zinc indium chromium sulfide Zn2InCrS5 (space group P3m1, trigonal) by r2SCAN+rVV10 (remark: the magnetic order is undecided) => maximum local moment m_max 2.89 μ_B, magnetization 0.19 T, lowest energy among non-FM spin configurations, referenced to FM 0.0 meV per magnetic atom
aluminum phosphate (AlPO4) (space group I-4, tetragonal) by r2SCAN meta-GGA => r2SCAN electronic dielectric constant 2.09 [experimental value: AlPO4 (P3221): electronic permittivity 2.32 (in the basal plane, optical value quoted from Weber's handbook)]
B2 TiCo (space group Pm-3m, cubic), non-spin-polarized by r2SCAN meta-GGA => modulus of rigidity (G) 27.4 GPa, modulus of elasticity in tension 78.6 GPa [experimental value: TiCo (Pm-3m): shear modulus 54 GPa, Young's modulus 143 GPa]
Ti5B4S3 (space group P-6m2) by GGA-PBEsol => magnetic moment 0.0 Bohr magnetons per atom
barium carbide (BaC2) (space group R-3m, rhombohedral) by r2SCAN meta-GGA => modulus of rigidity (G) 24 GPa, modulus of elasticity in tension 62 GPa
BaMgVF6 (space group P21) by r2SCAN+U => maximum local moment m_max 2.22 μ_B, magnetization 0.00 T, lowest energy among non-FM spin configurations, referenced to FM -3 meV per magnetic atom
W3Al (space group Pm-3n), (211) surface by r2SCAN meta-GGA => surface energy γ 3.2 J/m^2
CaCu3Ge4O12 (space group Im-3) by HSE06 hybrid DFT => calculated Eg 3.8 eV
molybdenum technetium phosphide MoTcP2 (space group P-6m2, hexagonal) by r2SCAN meta-GGA => incompressibility 235 GPa
iron platinum indium oxide FePtInO5 (space group Cm, monoclinic) by r2SCAN+U => maximum local moment m_max 4.01 μ_B, lowest energy among non-FM spin configurations, referenced to FM -99 meV per magnetic atom
FeIn2O4(OH) (space group P3m1) by r2SCAN+rVV10 => modulus of rigidity (G) 45 GPa, modulus of elasticity in tension 124 GPa
BaSrHfFePN2H (space group P4/nmm) by r2SCAN meta-GGA => magnetic moment 0.0 Bohr magnetons per atom
PtGa2SiS6 (space group P42/m) by HSE06+D3 => calculated Eg 2.2 eV
MgAl3GeN5 (space group P2_1, monoclinic) by r2SCAN meta-GGA => D_calc 3.78 g/cc, formation energy with respect to competing phases 19 meV per atom, cohesive energy (E_coh) 5.28 eV/atom
cobalt gallium germanide Co3GaGe2 (space group P6/mmm, hexagonal) by r2SCAN meta-GGA => V/N 14 Å³/atom
Hf2B2Bi (space group P-6m2), (0001) surface by r2SCAN meta-GGA => surface energy γ 0.3 J/m^2